When Al4Hf5 (#193) is calculated with MVS, the near-Fermi-level density of states (DOS, window half-width ≈ 0.4 eV) is 0.643 states/eV per atom.
When ordered GeSe0.8Te0.2 (#71) is calculated with DFT-r2SCAN, the theoretical band gap is 0.0 eV.
When Ba2ZrSnS6 (Pmn21) is calculated with DFT-r2SCAN, the formation energy is -1.7 eV per atom.
We ran DFT-HSE06 on Ag2CdHg3Ga2S8 (P1) (at 8 GPa) and found that its theoretical minimum direct band gap is 1.893 eV.
We ran DFT-PBEsol on Ni2FeTe4 (#12) (-0.5% biaxial strain in the (100) plane) and found that its near-Fermi-level density of states (DOS, window half-width ≈ 0.2 eV) is 0.799 states/eV per atom, its electron spin polarization in an energy window around EF is -5.79 %, its maximum spin magnetic moment on a single atom is 0.215 μB, its energy difference ΔE with respect to the unstrained lattice is 0.445 meV atom⁻¹ and its average in-plane normal stress (+ tensile, − compressive) is -0.769 GPa.
We ran DFT-r2SCAN on CdLi2GeSe3Te (#8) (remark: doubtful) and found that its average electron effective mass is 0.19 m_e.
We ran HSEsol on IrB (#63) and found that its V/N is 11 Å³/atom.
When Pd6TiGe6 (#191) is calculated with PET-OMat-S (machine-learned potential) (remark: without LO-TO splitting), the highest-frequency Γ mode without LO–TO splitting is 277 1/cm.
When C7H5As (#7) is calculated with HSE06+D3, the V/N is 13 Å³/atom.
When CuAg3Br8 (#166) is calculated with PBEsol+DMFT, the largest long-lived d-shell local moment in the paramagnetic state is 0.003 μB, the max. instantaneous d moment is 0.211 μB and the mass enhancement factor is 1.000.
We ran DFT-r2SCAN on Pb2GeO4 (Pnma) and found that its formation energy is -1.5 eV per atom.
We ran DFT-PBEsol on NiCo4Fe5 (#83) (+4.5% shear strain between [100] and [001]) and found that its mean NN distance is 2.371 angstrom, its shortest Co–X distance (X in the first shell) is 2.365 angstrom and its longest Co bond length in the first coordination shell is 2.477 angstrom.
When Pb4SSeTe2 (P4mm) is calculated with DFT (LDA) (remark: doubtful: it includes the strain energy of another functional's geometry), the relative energy E_rel (reference: P4/mmm ordering) is -21.08 meV atom⁻¹.
When Bi5Sn2Ba4 (#10) is calculated with AM05 (remark: doubtful: it includes the strain energy of another functional's geometry), the formation energy is -0.7 eV per atom.
When Co6WTi (#225) is calculated with vdW-DF2, the near-Fermi-level density of states (DOS, window half-width ≈ 0.2 eV) is 1.032 states/eV per atom, the arithmetic mean of the Voigt and Reuss shear moduli is 119.7 GPa, the aggregate Young's modulus Y (VRH) is 302.2 GPa, the single-crystal elastic constant C11 is 327.0 GPa, the single-crystal elastic constant C12 is 154.1 GPa and the single-crystal elastic constant C44 is 148.9 GPa.
We ran DFT-r2SCAN on ZnMg5Se3Te3 (#156) (+1.5% biaxial strain in the (11-20) plane) and found that its average electron effective mass is 0.20 m_e.
We ran DFT (LDA) on CaCd2P2 (P-3m1) and found that its theoretical band gap is 0.9 eV. Experimentally, it has a band gap of 1.58 eV (powder, photoluminescence).
When BaCs2F4 (#139) (on the lattice of Cs2SrF4) is calculated with DFT-PBEsol, the theoretical minimum direct band gap is 5.335 eV.
When Nb2AlN (P63/mmc) is calculated with DFT-PBEsol, the near-Fermi-level density of states (DOS, window half-width ≈ 0.2 eV) is 0.286 states/eV per atom, the arithmetic mean of the Voigt and Reuss shear moduli is 118.5 GPa, the aggregate Young's modulus Y (VRH) is 298.4 GPa, the single-crystal elastic constant C11 is 331.1 GPa, the single-crystal elastic constant C12 is 136.4 GPa and the single-crystal elastic constant C13 is 143.1 GPa.
When Hf4SnS3Se7 (P3m1) (+0.8% uniaxial strain along [1-100]) is calculated with PBE0, the theoretical band gap is 1.7 eV.
When K4Cs2I5Br (#38) is calculated with DFT-HSE06 (remark: doubtful: the cell's symmetry or starting geometry may have kept it from a lower structure), the longest K bond length in the first coordination shell is 3.834 angstrom.
When Te2SeSO8 (#8) (-1.6% uniaxial strain along [100]) is calculated with DFT-HSE06, the theoretical band gap is 4.2 eV.
We ran vdW-DF2 on ordered SnS0.5Se1.5 (#2) (remark: doubtful) and found that its average electron effective mass is 0.34 m_e.
We ran PBEsol+DMFT on AuFeSb4 (#10) (+3% biaxial strain in the (001) plane, other dimensions held) and found that its largest long-lived d-shell local moment in the paramagnetic state is 0.614 μB, its max. instantaneous d moment is 1.761 μB and its mass enhancement factor is 1.489.